| crystal | symmetry | system | theory | remark | result | experiment |
|---|---|---|---|---|---|---|
| Ba3 S7 Ti2 | I4/mmm, #139 | - | optPBE-vdW | - | mean atomic volume 24.6 Å³ per atom | - |
| Cr1 Li2 S4 Ti1 | P2/m, #10 | - | HSE | - | largest single-site spin moment (m_max) 3.003 Bohr magnetons | - |
| C6 Nb1 Si2 W3 | P3m1, #156 | - | r²SCAN | - | mean atomic volume 12.2 Å³ per atom | - |
| Ba2 Cr1 O5 S1 Ta1 | I4mm, #107 | - | SevenNet-0 (machine-learned potential) | not the ground state | Voigt–Reuss–Hill shear modulus 56.19 GPa; VRH-averaged elastic modulus E 141.3 GPa; elastic constant C11 266.6 GPa; elastic constant C12 34.38 GPa; elastic constant C13 60.72 GPa; elastic constant C33 101.3 GPa | - |
| Cd2 S3 Te2 Zn3 | R3m, #160 | - | GGA-PBEsol | - | formation energy -0.52 eV atom⁻¹ | - |
| C3 N1 Nb1 Ti3 | Amm2, #38 | - | r²SCAN | - | formation energy -1.20 eV atom⁻¹ | - |
| Al5 As2 Sb3 | Cm, #8 | biaxial ε∥ = +0.75%, (001) plane | r²SCAN | - | E(ε) − E(0) 1.060 meV/atom; average in-plane normal stress (+ tensile, − compressive) 0.842 GPa | - |
| Al3 As1 Ga1 Sb3 | Pmm2, #25 | - | PET-MAD-S 1.6 (machine-learned potential) | - | polycrystalline P-wave velocity 4.548 km/s; S-wave velocity of the polycrystalline material 2.615 km/s; Debye temperature derived from elastic moduli 285.8 K | - |
| Cd1 P1 Sb1 Sr2 | Cmc21, #36 | - | GGA-PBEsol | - | S-wave velocity of the polycrystalline material 2.254 km/s; Debye temperature derived from elastic moduli 241.9 K | - |
| cubic Cs2NaAlF6 | Fm-3m, #225 | +2% (001) biaxial strain, out-of-plane dimension fixed | HSE | - | wavenumber of the lowest-lying optical phonon at the Brillouin zone centre (negative if imaginary) 74.79 cm^-1 | - |
| Co1 Fe1 La1 P2 | I-4m2, #119 | - | rMS-RPBEl | - | mean atomic volume 15.7 Å³ per atom | - |
| 2H-WSe2 | P63/mmc | +1.5% shear strain between [11-20] and [0001] | HSE06+D3 | - | computed direct band gap 2.038 eV; E(ε) − E(0) 0.204 meV/atom; τ 0.222 GPa | unstrained WSe2 (P63/mmc): smallest direct gap = 1.62 eV (300 K, piezoreflectance) |
| Cs2PbCl3I | I4mm | - | r²SCAN | - | computed direct band gap 2.956 eV | - |
| Mg4 S1 Te3 | R3m, #160 | - | GGA-PBEsol | - | me* 0.22 m_e | - |
| Na2YKI5Br | P1 | - | DFT-LDA | - | computed direct band gap 3.377 eV | - |
| HfV2WN4 | Pmm2 | on the lattice of HfNb2WN4 | HSEsol | - | computed energy band gap 0.00 eV | - |